Computed values

Zn$_2$OS (space group Pmmn) was studied in RPA@r2SCAN, where its heat of formation equals -1.20 eV per atom.

Within vdW-DF3-opt2, Sc3AlO (space group Pm-3m) is found to have a volume per atom of 16.5 A^3/atom.

Within PBEsol+D3(BJ), CsAuTe (space group Cmcm) is found to have a volume per atom of 37.0 A^3/atom. Experimentally, CsAuTe (Pmma) has a volume of 39.55 Å³/atom (diffraction).

Within r²SCAN, Cd4Zn2Se5Te (space group P3m1) (remark: without LO-TO splitting) is found to have a highest Γ-point phonon frequency of 223 cm⁻¹.

chalcopyrite AgAlSe2 (space group I-42d) was studied in PET-OMAD-S (machine-learned potential), where its elastic constant C$_{44}$ equals 11.46 GPa, its ν$_{VRH}$ equals 0.397, its polycrystalline P-wave velocity equals 3.897 km/s, its transverse elastic wave velocity in the polycrystal equals 1.612 km/s and its Debye temperature from elastic wave velocities equals 188.0 K.

hcp Cd (-2.25% uniaxial strain along [11-20]) was studied in r²SCAN (remark: without LO-TO splitting), where its highest Γ-point phonon frequency equals 69 cm⁻¹.

NbBrCl (space group P3m1) was studied in mTASK, where its N(E) within ~0.2 eV of E$_F$ equals 0.407 states/eV per atom and its average Fermi velocity equals 5.887 10⁵ m/s.

Within PBEsol, HfNiRhIn (space group F-43m) (on the lattice of HfRuRhIn) (remark: without LO-TO splitting) is found to have a highest Γ-point phonon frequency of 171 cm⁻¹.

CuC$_4$N$_2$H$_4$Cl$_2$ (space group C2/m) (at 1.5 GPa) was studied in HSE06+D3(BJ), where its calculated energy gap equals 2.81 eV.

Ra$_2$SO (space group Imm2) was studied in r²SCAN, where its average electron effective mass equals 0.28 m_0.

Within r2SCAN+rVV10, SnZrSe3Te (space group P3m1) is found to have a heat of formation of -0.88 eV per atom.

ordered MgAs$_{0.5}$P$_{3.5}$ (space group P1) (-2% biaxial strain in the (001) plane) was studied in TASK, where its calculated minimum direct band gap equals 1.047 eV.

Within PET-OMat-S (machine-learned potential), BaRhNiGa2 (space group I-4m2) is found to have a heat of formation of -0.45 eV per atom.

Within r2SCAN+D3(BJ), AcF$_2$I (space group P-3m1) (remark: without LO-TO splitting) is found to have a highest Γ-point phonon frequency of 334 cm⁻¹.

Cd$_5$HgZn$_2$Te$_8$ (space group P3m1) was studied in MS0 (remark: doubtful: it includes the strain energy of another functional's geometry), where its heat of formation equals -0.40 eV per atom.

RbKAgSb (space group Ama2) was studied in HSE12, where its calculated energy gap equals 1.93 eV.

Mg$_3$GeTe$_4$ (space group I-42m) was studied in PBEsol, where its elastic constant C$_{13}$ equals 31.51 GPa, its elastic constant C$_{33}$ equals 41.92 GPa, its elastic constant C$_{44}$ equals 1.00 GPa and its ν$_{VRH}$ equals 0.461.

Ti3RuRh2 (space group P4/mmm) was studied in PET-OMat-S (machine-learned potential), where its shear modulus (VRH average) equals 37.56 GPa, its VRH Young's modulus equals 105.6 GPa, its elastic constant C$_{11}$ equals 206.8 GPa, its elastic constant C$_{12}$ equals 187.2 GPa, its elastic constant C$_{13}$ equals 161.2 GPa and its elastic constant C$_{33}$ equals 244.1 GPa.

Within PBEsol, InAl$_4$As$_3$Sb$_2$ (space group Imm2) is found to have a compression modulus of 61 GPa.

ZrV$_2$GaN (space group Cmcm) was studied in PBEsol, where its polycrystalline P-wave velocity equals 6.153 km/s, its transverse elastic wave velocity in the polycrystal equals 3.271 km/s and its Debye temperature from elastic wave velocities equals 460.8 K.

fct CoPt was studied in r²SCAN, where its length of lattice vector a equals 2.674 angstrom, its length of lattice vector c equals 3.730 angstrom, its density ρ equals 15.81 g/cc and its avg. NN distance r$_{NN}$ equals 2.656 angstrom. Experimentally, it has a = 2.691, c = 3.684 Å (diffraction). Experimentally, CoPt (phase not stated) has a density of 15.74 g/cm³ (annealed, partially ordered).

Ag2ZnSiS2Se2 (space group Fmm2) was studied in SCAN (remark: doubtful: it includes the strain energy of another functional's geometry), where its heat of formation equals -0.47 eV per atom.

Ta$_3$VO$_{10}$ (space group P1) was studied in BEEF-vdW, where its heat of formation equals -2.70 eV per atom.

ScIr$_2$In (space group P4/mmm) was studied in HISS+SOC, where its N(E) within ~0.2 eV of E$_F$ equals 0.132 states/eV per atom.